formula	symmetry	system	method	remark	result	experiment
TlRhNbLi	F4̄3m	-	HSE12s	-	calculated electronic band gap 1.18 eV	-
YRh2B2C	I4/mmm	-	MS2	-	formation energy -0.57 eV/atom	-
HgLi₂SiTe₄	I4̄2m	-	HSE06	doubtful	harmonic mean of the directional hole effective masses 0.372 m₀	-
Mg₂Sb₂SeS₃I₂	Cm	-	PBEsol	-	bulk modulus K 39 GPa	-
NiRh₂ZnC	P4/mmm	-	RPA@r2SCAN	-	formation energy -0.10 eV/atom	-
Li₂Sr₂SSeF₂	P4mm	-	PBEsol0+SOC	-	calculated electronic band gap 4.79 eV	-
Zn₂MgO₃	I4̄m2	at 6 GPa	AM05	-	calculated minimum direct energy gap 1.633 eV	Zn2MgO3 (alloy, P63mc): band gap = 3.99 eV (film, optical transmission)
WTi₂	I4/mmm	-	r2SCAN+SOC	-	DOS within ~0.2 eV of EF 1.584 states/eV per atom; avg. Fermi velocity vF 2.662 10⁵ m/s	-
ZnCu₂Zr	Fm3̄m	-	PBEsol	-	V/N 14.4 A^3/atom	volume = 14.75 Å³/atom (diffraction)
GaKSi	P6₃/mmc	-	rSCAN	-	V/N 27.1 A^3/atom	-
ScZr2Al	P4/mmm	-	HSE06	without LO-TO splitting	highest phonon wavenumber at q = 0 (without LO–TO splitting) 245 cm⁻¹	-
ordered LiMg₀.₅Zn₀.₅Sb	P4̄m2	-	PBEsol	-	formation energy -0.43 eV/atom	-
cubic GaMn₃	Fm3̄m	-	PBEsol	without LO-TO splitting	highest phonon wavenumber at q = 0 (without LO–TO splitting) 270 cm⁻¹	-
CaCu2SiS4	I-42m	+1.6% uniaxial strain along [100], other dimensions held	PBEsol	-	lowest q = 0 optical phonon frequency ν_opt (minus sign if imaginary) 61.67 cm⁻¹; average high-frequency dielectric constant 7.041; direction-averaged n(0) 2.653	-
GaTiSi	Cmcm	+2.4% biaxial strain in the (001) plane, other dimensions held	PBEsol	-	calculated electronic band gap 0.00 eV	-
ScZrLa₂Ge₂	Immm	-	PBEsol	-	formation energy -0.69 eV/atom	-
SnPb3O4	I4mm	-	PBEsol+D3(BJ)	doubtful: it includes the strain energy of another functional's geometry	formation energy -1.18 eV/atom	-
ordered Mg₀.₇₅Hg₀.₂₅O	Imm2	-	optPBE-vdW	-	harmonic mean of the directional hole effective masses 1.983 m₀	-
SnBr₂I₂	C2/c	at 1.5 GPa	r2SCAN+D3(BJ)	-	maximum distance from Br to its first-shell neighbors 2.471 Å; (V − V0)/V0 -12.69 %	-
TaTl₂FrO₄	I4̄2m	-	HISS	-	lowest q = 0 optical phonon frequency ν_opt (minus sign if imaginary) -60.88 cm⁻¹	-
CuAg₂GeTe₄	I4̄2m	-	r2SCAN	-	lowest q = 0 optical phonon frequency ν_opt (minus sign if imaginary) 46.20 cm⁻¹	-
ordered Rb₀.₅K₀.₅CdAs	C2/m	-	optB88-vdW	-	V/N 30.7 A^3/atom	-
CrW₂Si₂C₅	P3m1	-	r2SCAN	-	lowest q = 0 optical phonon frequency ν_opt (minus sign if imaginary) 55.95 cm⁻¹	-
InAlSb2	Pmmn	-	HSE06	doubtful: it relaxed to a cell whose proportions differ from the given one's by over 8%	DOS within ~0.2 eV of EF 0.308 states/eV per atom	-